{"compound": "K2SrGeCl6", "space_group": "R3, rhombohedral", "method": "MACE-MPA-0 (machine-learned potential)", "B_0 [GPa]": 22}
{"compound": "SrYInSnO6", "space_group": "R3, rhombohedral", "method": "MACE-MPA-0 (machine-learned potential)", "remark": "without LO-TO splitting", "highest optical phonon frequency at Γ [cm^-1]": 587}
{"compound": "gallium aluminum antimonide GaAl5Sb6", "space_group": "Pmm2, orthorhombic", "method": "HSE06 hybrid DFT", "computed band gap [eV]": 1.55}
{"compound": "rhodium bismuth sulfide RhBiS", "space_group": "P213, cubic", "method": "r2SCAN meta-GGA", "Hill-averaged Poisson ratio": 0.263, "v_L (polycrystal) [km s⁻¹]": 4.649, "speed of sound (shear waves, polycrystal) [km s⁻¹]": 2.638, "elastic-constant Debye temperature T_D [K]": 323.2}
{"compound": "calcium zirconium titanium nitride Ca3Zr2TiN6", "space_group": "C2/m, monoclinic", "method": "DFT (PBEsol)", "elastic-constant Debye temperature T_D [K]": 747.7}
{"compound": "Mo2AlC MAX phase", "method": "r2SCAN meta-GGA", "lowest optical-branch frequency at the BZ center (negative for an imaginary mode) [cm^-1]": 79.61}
{"compound": "lithium yttrium sulfide LiYS2", "space_group": "I41/amd, tetragonal", "system": "-0.8% (001) biaxial strain", "method": "mBEEF", "elastic strain energy [meV per atom]": 1.397, "average in-plane stress (tensile positive) [GPa]": -1.303}
{"compound": "Ag2AlBO4", "space_group": "I-4, tetragonal", "method": "DFT (PBEsol)", "remark": "without LO-TO splitting", "highest optical phonon frequency at Γ [cm^-1]": 893}
{"compound": "LaPtNiSi", "space_group": "R3m", "method": "DFT (PBEsol)", "average volume per atom [A^3/atom]": 18.5}
{"compound": "niobium gallium silicide Nb4GaSi", "space_group": "I422, tetragonal", "system": "lattice parameters set to Zr4GaSi values", "method": "HSEsol+SOC", "computed band gap [eV]": 0.00}
{"compound": "Cd3In2GaP3Se3", "space_group": "Cm", "method": "AM05", "directionally averaged hole effective mass (harmonic mean) [mₑ]": 0.145, "mixing energy relative to CdInPSe and CdGaPSe in the R3m structure [meV per atom]": -2.422}
{"compound": "lead tin telluride Pb5SnTe6", "space_group": "C2/m, monoclinic", "system": "+0.75% (100) biaxial strain", "method": "DFT-LDA", "computed direct band gap [eV]": 0.439}
{"compound": "Heusler MnRh2Sn", "space_group": "Fm-3m", "method": "HSE12", "magnetic moment [μ_B/atom]": 1.28, "experiment": "saturation moment per atom = 0.775 μB (L21, spontaneous magnetisation at 4.2 or 5 K)"}
{"compound": "K2GaBC2", "space_group": "C2/m, monoclinic", "method": "DFT-LDA", "DOS near E_F (about ±0.4 eV) [states/eV per atom]": 0.179}
{"compound": "CuAlS2", "space_group": "P63/mmc", "method": "DFT-LDA", "average volume per atom [A^3/atom]": 17.8, "experiment": "CuAlS2 (I-42d): volume = 18.57 Å³/atom (diffraction)"}
{"compound": "Cs2Ba2AsSb", "space_group": "P4mm, tetragonal", "method": "DFT-LDA", "heat of formation [eV per atom]": -0.78}
{"compound": "Hf-Pt-Ni compound HfPt2Ni", "space_group": "I4/mmm, tetragonal", "method": "DFT (PBEsol)", "ρ_0λ within the basal plane [10⁻¹⁶ Ω m²]": 15.27, "ρλ product along [001] [10⁻¹⁶ Ω m²]": 14.05}
{"compound": "tantalum telluride Ta3Te4", "space_group": "P63/m, hexagonal", "method": "vdW-DF3-opt2", "DOS near E_F (about ±0.4 eV) [states/eV per atom]": 0.419}
{"compound": "Lu-Ti-Ga compound LuTi2Ga4", "space_group": "I4/mmm, tetragonal", "system": "+1.2% uniaxial strain parallel to [001]", "method": "HSE06 hybrid DFT", "lowest optical-branch frequency at the BZ center (negative for an imaginary mode) [cm^-1]": 76.41}
{"compound": "BaAgGa", "space_group": "P4/nmm", "method": "SOGGA", "average volume per atom [A^3/atom]": 26.9}
{"compound": "cesium barium iridium hydride CsBaIrH6", "space_group": "F-43m, cubic", "method": "r2SCAN meta-GGA", "remark": "doubtful", "directionally averaged hole effective mass (harmonic mean) [mₑ]": 7.538}
{"compound": "chromium diselenide (CrSe2)", "space_group": "Pa-3, cubic", "system": "lattice parameters set to CrS2 values", "method": "DFT (PBEsol)", "lowest optical-branch frequency at the BZ center (negative for an imaginary mode) [cm^-1]": 85.91}
{"compound": "Ag-Pd-Pt compound AgPd2Pt5", "space_group": "Amm2, orthorhombic", "method": "DFT (PBEsol)", "v_L (polycrystal) [km s⁻¹]": 4.256, "speed of sound (shear waves, polycrystal) [km s⁻¹]": 1.874, "elastic-constant Debye temperature T_D [K]": 254.8}
{"compound": "Ca-Ni-Ag-Zn compound CaNi2AgZn2", "space_group": "P-3m1, trigonal", "method": "r2SCAN meta-GGA", "remark": "without LO-TO splitting", "highest optical phonon frequency at Γ [cm^-1]": 224}
{"compound": "PbHg2MgTe2S2", "space_group": "C2", "method": "MVS", "electron band mass [mₑ]": 0.40}
{"compound": "Hf-Mo-Ni compound Hf2MoNi", "space_group": "P4/mmm, tetragonal", "method": "vdW-DF3-opt1", "average volume per atom [A^3/atom]": 16.6}
{"compound": "double perovskite Cs2NaLuBr6", "method": "PET-MAD-S 1.6+D3(BJ) (machine-learned potential)", "heat of formation [eV per atom]": -2.27}
{"compound": "trigonal barium disilicide", "space_group": "P-3m1, trigonal", "system": "-0.75% (11-20) biaxial strain", "method": "HSE06 hybrid DFT", "computed band gap [eV]": 0.00, "experiment": "unstrained BaSi2 (Pnma): band gap = 1.24 eV (diffuse reflectance)"}
{"compound": "Hg3AsClI2", "space_group": "Pm", "method": "DFT-LDA", "average volume per atom [A^3/atom]": 29.8}
{"compound": "hafnium germanate (HfGeO4)", "space_group": "Pmmm, orthorhombic", "method": "HSE06+BSE", "n(589 nm) with excitonic effects": 2.135}
{"compound": "NaLi2AgSr2S4", "space_group": "Cm", "method": "DFT-LDA", "directionally averaged hole effective mass (harmonic mean) [mₑ]": 0.637}
{"compound": "Ti3Si", "space_group": "Pm-3n", "method": "PBEsol+DMFT", "computed band gap [eV]": 0.00}